Simulation summary

VMnP2 in Pmn2_1, orthorhombic, (100) face, film 9.2 angstroms in thickness; DFT-PBEsol (remark: doubtful); calculated band gap Eg: 0.0 eV
3C-SiC in F-43m; r2SCAN+D3(BJ); calculated band gap Eg: 1.7 eV; vs experiment: band gap 2.2 eV (β (cubic, diamond-type))
corundum-type In2O3 in R-3c, (0001) surface, 7.3 Å film; HSE06@PBE; calculated band gap Eg: 3.0 eV; vs experiment: bulk In2O3 (corundum (α), R-3c): optical gap 3.7 eV
CuPt-ordered InGaP2 in R3m; PBE0@PBE; calculated band gap Eg: 2.1 eV; vs experiment: band gap 1.8 eV (spontaneously ordered sample, approximate value)
orthorhombic perovskite sodium zinc fluoride, (001) face, film 8.1 angstroms in thickness; DFT-PBEsol; calculated band gap Eg: 3.7 eV
VPBr in P3m1, sheet, 1 layer; DFT (LDA); calculated band gap Eg: 0.0 eV
GeSiO4 in P-42_1m, tetragonal; HSEsol; calculated band gap Eg: 5.0 eV
Sc4CuAgAl2 in P4/mmm; DFT-r2SCAN; calculated band gap Eg: 0.0 eV
NiPt5VHfSi8 in Pm, monoclinic; DFT-PBEsol; calculated band gap Eg: 0.0 eV
InGa2AsSb2 in P3m1, trigonal, (11-20) face, film 6.5 angstroms in thickness; DFT-PBEsol (remark: doubtful: the gap is so narrow that the bands may be crossed or inverted); calculated band gap Eg: 0.1 eV
MnFe2Co in P4mm, (110) surface, 7.9 Å film; DFT-PBEsol; calculated band gap Eg: 0.0 eV
B1 indium monoselenide; AM05; calculated band gap Eg: 0.0 eV; vs experiment: InSe (R3m): band gap 1.26 eV (300 K, Photoluminescence)